- Li3MgScZrN4 (Cm): r2SCAN meta-GGA bulk modulus 139 GPa
- cubic LiRuGaSn (#216): r2SCAN meta-GGA bulk modulus 114 GPa
- NaCa4AlSn3Te4O24 (P312): r2SCAN+rVV10 bulk modulus 116 GPa
- Li3Mg2Ir (R-3m): r2SCAN meta-GGA bulk modulus 56 GPa
- hexagonal LaNi2Al3 (#191): r2SCAN meta-GGA bulk modulus 111 GPa
- inverse perovskite La3InN: GGA-PBEsol bulk modulus 72 GPa
- triclinic Co16MoO4(TeO6)4(TeO3)3 (#1): r2SCAN+U+rVV10 bulk modulus 62 GPa
- hexagonal ZrPtGa (#189): r2SCAN meta-GGA bulk modulus 170 GPa
- tetragonal BaLaSb (#139): r2SCAN+rVV10 bulk modulus 35 GPa
- orthorhombic ScTaW2C4 (#59): r2SCAN meta-GGA bulk modulus 320 GPa
- tetragonal TiV2MoO10 (#85): r2SCAN+rVV10 bulk modulus 43 GPa
- trigonal Mg5Bi2Te2 (#164): r2SCAN+rVV10 bulk modulus 28 GPa
- monoclinic LiGeO2F (#6): r2SCAN meta-GGA bulk modulus 156 GPa
- monoclinic hafnium tritelluride (#11): r2SCAN+D4 bulk modulus 31 GPa; vs experimental value: bulk modulus = 45.3 GPa (295 K, high-pressure synchrotron powder diffraction)
- orthorhombic CaNiSn (#62): r2SCAN meta-GGA bulk modulus 72 GPa
- hexagonal CsBa11Th4Au24Zn8 (#191): r2SCAN meta-GGA bulk modulus 53 GPa
- Cu3PSe4 (P-43m): r2SCAN+rVV10 bulk modulus 75 GPa
- tetragonal Ir4Be3Zn (#123): r2SCAN meta-GGA bulk modulus 257 GPa
- orthorhombic Cu27Se16 (#25): r2SCAN meta-GGA bulk modulus 83 GPa
- Ga3CrO6 (P-4m2): r2SCAN+U bulk modulus 185 GPa
- cubic Ni6RuZn (#225): r2SCAN meta-GGA bulk modulus 201 GPa
- cubic Zr3Pt3Sb4 (#220): r2SCAN meta-GGA bulk modulus 136 GPa
- orthorhombic V2W (#69): r2SCAN meta-GGA bulk modulus 234 GPa
- Rh2WO6 (P-31m): GGA-PBEsol bulk modulus 270 GPa